First-principles data

Compound & Space group & Theory & Equilibrium volume V_0 from ML force field relaxation only (no DFT relaxation) [A^3/atom] & MLIP formation energy (MLIP-relaxed structure, no DFT relaxation) [eV per atom] & MLIP energy above competing phases (MLIP-relaxed structure, no DFT relaxation) [meV/atom] & observed \\
\hline
Nb6ZnIn2 & I4/mmm & a learned potential, on a structure that the potential relaxed and DFT didn't & 18.26 & 0.003 & 102 & - \\
rhombohedral Hf2Te3 & R3m & a learned potential, on a structure that the potential relaxed and DFT didn't & 28.26 & -0.862 & 98 & - \\
hexagonal Ca3MoN3 & P63/m & a learned potential, on a structure that the potential relaxed and DFT didn't & 17.36 & -0.827 & 75 & - \\
tetragonal Ir2ZnSn2 & P-4c2 & a learned potential, on a structure that the potential relaxed and DFT didn't & 17.61 & -0.219 & 83 & - \\
hexagonal Li2WMo3N6 & P-6m2 & a learned potential, on a structure that the potential relaxed and DFT didn't & 9.55 & -0.561 & 19 & - \\
tetragonal W3Re2Al2Si8Bi8 & P4/mmm & a learned potential, on a structure that the potential relaxed and DFT didn't & 20.28 & -0.143 & 96 & - \\
orthorhombic HgIn2Se3Br2 & Pmn21 & a learned potential, on a structure that the potential relaxed and DFT didn't & 34.98 & -0.625 & 77 & - \\
cubic Nb6NiGe & Pm-3 & a learned potential, on a structure that the potential relaxed and DFT didn't & 16.47 & -0.155 & 93 & - \\
orthorhombic SiAs2 & Pnnm & a learned potential, on a structure that the potential relaxed and DFT didn't & 18.59 & 0.039 & 130 & SiAs2 (Pa-3): volume 18.21 Å³/atom (diffraction); SiAs2 (Pbam): formation enthalpy -11.1 kJ/mol (298 K, direct synthesis drop calorimetry) \\
CaHg2O3 & Cmcm & a learned potential, on a structure that the potential relaxed and DFT didn't & 21.01 & -1.326 & 140 & - \\
orthorhombic Y2WO6 & P212121 & a learned potential, on a structure that the potential relaxed and DFT didn't & 13.24 & -3.330 & 24 & Y2WO6 (P2/c): formation enthalpy -2929 kJ/mol \\
monoclinic AgHg2GaSCl3 & C2/m & a learned potential, on a structure that the potential relaxed and DFT didn't & 27.56 & -0.670 & 105 & - \\